DFT results

- CaTaN₂ (R3̄m, No. 166): DFT-PBEsol crystal density 8.77 g/cc, E_hull (compound itself excluded from the hull) -46 meV/atom, DOS(E_F) 0.30 per eV per atom
- CaF2 (Fm-3m): AFQMC on cohesion (with the RPA's size correction) AFQMC cohesive energy 5.451 eV atom⁻¹, ratio of the correlation contribution to the total cohesive energy 23 % [experiment: cohesive energy = 1549 kJ/mol (atomization energy of the solid, per formula unit)]
- monoclinic sodium yttrium chloride (P2₁/c, No. 14): the RPA on the volume (on r2SCAN's orbitals) RPA atomic volume 24.32 Å3/atom [experiment: volume = 25.23 Å³/atom (293 K, diffraction)]
- Ca₂Mg(CO₃)₃ (P31c, No. 159): diffusion Monte Carlo on cohesion (with LDA's fixed nodes, against r2SCAN) DMC correction to E_coh -0.10 eV atom⁻¹
- Rb2AgNbSe4 (Fddd): r2SCAN+rVV10 magnetization M 0.00 μ_B/atom
- ordered InAs₀.₅P₀.₅ (P4̄m2, No. 115), (111)-oriented surface: DFT-r2SCAN surface energy σ 0.83 J/m²
- Cs3Sb2Br9 (P-3m1): DFT-HSE06 calculated E_gap 2.38 eV [experiment: optical gap = 2.52 eV (powder, absorption edge)]
- Suzuki-type Li₆MgBr₈: r2SCAN+rVV10 crystal density 3.63 g/cc, E_hull (compound itself excluded from the hull) 0 meV/atom, cohesion energy 3.29 eV atom⁻¹